First-principles data

At the AM05 level, L10 iron platinum (at 10 GPa) shows a calculated band gap of 0.00 eV.
According to PET-MAD-S 1.6 (machine-learned potential), Al<sub>7</sub>Pt<sub>3</sub> (Im-3m, #229) (-3% biaxial strain in the (110) plane, other dimensions held) has an energy relative to the unstrained cell of 27.56 meV/atom and a mean in-plane stress, positive in tension of -9.309 GPa.
According to DFT (LDA), MnSb (P63/mmc) (at 7.5 GPa) has a volume of 16.5 Å³ per atom.
Experimentally, LaTaO4 (Cmc21) has a volume of 13.70 Å³/atom (diffraction). According to DFT-PBE, orthorhombic lanthanum tantalate has a volume of 14.1 Å³ per atom.